Formula  Symmetry  Method  Remark  V/N [Å3/atom]  lab value
SnSb2Se2Te2  R3m  PBE+D3(BJ)  -  28.9  -
CsRbAgSbCl6  F-43m  GGA-PBEsol  -  29.2  -
TaP  P-6m2  PET-OMAD-S (machine-learned potential)  -  15.5  -
matlockite (PbFCl)  P4/nmm  GGA-PBE  -  21.2  volume 20.32 Å³/atom (diffraction)
MgScGe2  Amm2  GGA-PBEsol  -  18.9  -
ScInO3  R3c  GGA-PBEsol  -  12.1  -
ZnIn3Se3S  Pm-3m  PET-OMat-S (machine-learned potential)  -  23.6  -
BaSn  Cmcm  GGA-PBE  -  40.3  volume 38.53 Å³/atom (diffraction)
ZrVCo2Si2  Pmn2_1  MACE-MPA-0 (machine-learned potential)  -  13.5  -
ordered TiSi0.5Ge0.5  Pmn2_1  BLYP  -  16.4  -
ScInGe2O7  C2  LDA  -  12.3  -
cubic perovskite CaSnO3  Pm-3m  r2SCAN+D3(BJ)  -  12.9  volume 12.28 Å³/atom (diffraction)
GaAlP2  Pmc21  GGA-PBEsol  -  20.3  -
NbMo2WSe8  Pmm2  LDA  -  19.9  -
YInN2  P4/mmm  GGA-PBEsol  -  13.6  -
W3Ge2Si4  C2/m  r²SCAN  -  14.0  -
MgPb  R-3m  PET-MAD-S 1.6 (machine-learned potential)  doubtful: it relaxed to a cell whose proportions differ from the given one's by over 8%  26.1  -
Li2AlInTe4  I-4  GGA-PBEsol  -  31.0  -
ordered Si1.5Ge0.5C  Imm2  SevenNet-l3i5 (machine-learned potential)  -  13.7  -
Cr  Im-3m  r²SCAN  -  11.2  volume 11.99 Å³/atom (diffraction)
double perovskite Ba2ScTaO6  Fm-3m  LDA  -  13.4  -
BaSrSbVO6  Pm  revPBE  -  18.0  -
HfGe5N4O6  Cm  GGA-PBEsol  -  11.3  -
theta-Al2O3  -  PET-OMAD-S (machine-learned potential)  -  9.4  volume 9.37 Å³/atom (diffraction)